- MgZn3S4 [C2/m], on the lattice of MgCd3S4: HSE06 hybrid DFT mean distance to the nearest neighbour 2.427 Å, mean distance from the Zn site to its 6 nearest neighbours 2.718 Å
- Y₆SnGeC₂ [Fm3̄m]: PET-OMat-S (machine-learned potential) transverse speed of sound in a polycrystal 3.398 km/s, elastic Debye temperature 393.2 K
- Au₃Cu [Pm3̄m]: PET-OMAD-S (machine-learned potential) volume 16 Å³ per atom; vs experimental value: volume = 17.07 Å³/atom (diffraction)
- B₅N₂P₂As [Imm2]: DFT (PBEsol) calculated smallest direct gap 0.641 eV
- Ti₂ZnGe [I4/mmm]: HSE12 calculated band gap 0.0 eV
- MgHg₄O₅ [I4̄]: MACE-MPA-0 (machine-learned potential) (remark: doubtful: the cell is unstable against strain in DFT) elastic constant C44 22.60 GPa, Poisson's ratio (Hill average) 0.426, longitudinal speed of sound in a polycrystal 3.564 km/s, transverse speed of sound in a polycrystal 1.280 km/s, elastic Debye temperature 168.1 K
- NaMgCuF₆ [P312]: DFT-LDA (remark: doubtful) electron effective mass 4.94 electron masses
- CaNiSi [P4/nmm]: DFT (PBEsol) formation energy -0.6 eV per atom
- K₂SnTaO₆ [Fm3̄m]: SCAN+rVV10 formation energy -2.3 eV per atom
- Sc₄InAlN₆ [Amm2]: DSH calculated band gap 1.9 eV
- Cd₄S₃Te [Cm], -1.5% uniaxial strain along [100]: Stillinger-Weber (force field) (remark: without LO-TO splitting) highest zone-center phonon 369 cm⁻¹
- Li2Al2SSe3 [C2]: HSE06 hybrid DFT calculated band gap 4.1 eV
- ZnHg₃Se₄ [Amm2]: PET-MAD-S 1.6 (machine-learned potential) formation energy -0.3 eV per atom
- BaCaSe₆ [Amm2]: r2SCAN+rVV10 formation energy -1.0 eV per atom
- CsBa₂O₆I [R3]: SevenNet-0 (machine-learned potential) bulk modulus 46 GPa
- KLi₂BiS₄ [I4̄2m]: r2SCAN meta-GGA (remark: without LO-TO splitting) highest zone-center phonon 335 cm⁻¹
- In₃Ga₂Al₂As₇ [I4̄m2]: DFT (PBEsol) shear modulus (Hill average) 33.58 GPa, Young's modulus (Hill average) 85.66 GPa, elastic constant C11 115.5 GPa, elastic constant C12 26.76 GPa, elastic constant C13 48.53 GPa
- In₄GeSb₂Se [I4̄2m]: r2SCAN meta-GGA formation energy -0.3 eV per atom
- Ba₂Al₃Ag [R3̄m]: HSE03+SOC calculated band gap 0.0 eV
- BaBO3 [P1], at 4.5 GPa: HSE06 hybrid DFT calculated smallest direct gap 5.724 eV
- MgGa₂GeN₄ [I4̄2m]: BEEF-vdW electron effective mass 0.19 electron masses
- WGe₂ [I4/mmm], +1.5% uniaxial strain along [100]: HSE06 hybrid DFT calculated band gap 0.0 eV
- Al [P6/mmm]: DFT-LDA density of states within about 0.2 eV of the Fermi level 0.431 states/eV per atom, mean Fermi velocity 13.88 10⁵ m/s
- TaZrMoP₃ [R3]: PET-OMAD-S (machine-learned potential) elastic constant C44 174.9 GPa, Poisson's ratio (Hill average) 0.250, longitudinal speed of sound in a polycrystal 6.337 km/s, transverse speed of sound in a polycrystal 3.658 km/s, elastic Debye temperature 482.1 K
- BaAu₃Ga [I4mm], on the lattice of BaAu3Si: r2SCAN meta-GGA density of states within about 0.2 eV of the Fermi level 0.456 states/eV per atom, Drude plasma energy (mean over directions) 4.356 eV, Drude plasma energy (in the basal plane) 4.656 eV, Drude plasma energy (along c) 3.683 eV, resistivity times mean free path, ρλ (mean over directions) 16.65 10⁻¹⁶ Ω m², resistivity times mean free path, ρλ (in the basal plane) 14.87 10⁻¹⁶ Ω m²
- Ga₂B₃P₅ [Imm2]: PET-OMAD-S (machine-learned potential) bulk modulus 121 GPa
- Co9Al2Ga [Immm]: SOGGA volume 11 Å³ per atom
- Cu4SnSiS6 [Cm], -3.6% biaxial strain in the (001) plane: r2SCAN meta-GGA lowest optical phonon at the zone centre (negative if imaginary) 65.94 cm⁻¹
- Hg₂Zn₃S₂Te₃ [R3m]: HSE06 hybrid DFT (remark: doubtful: the gap is so narrow that the bands may be inverted) hole mass (harmonic mean over directions) 0.175 m_e
- Bi₂OS₂ [P4/nmm], +4.5% shear strain between [001] and [100]: r2SCAN+D3(BJ) (remark: without LO-TO splitting) highest zone-center phonon 485 cm⁻¹
- Bi₂S₂BrCl [Pmm2]: r2SCAN+D4+SOC volume 29 Å³ per atom
- BeZnSn₂As₄ [I4̄]: HSE12 volume 24 Å³ per atom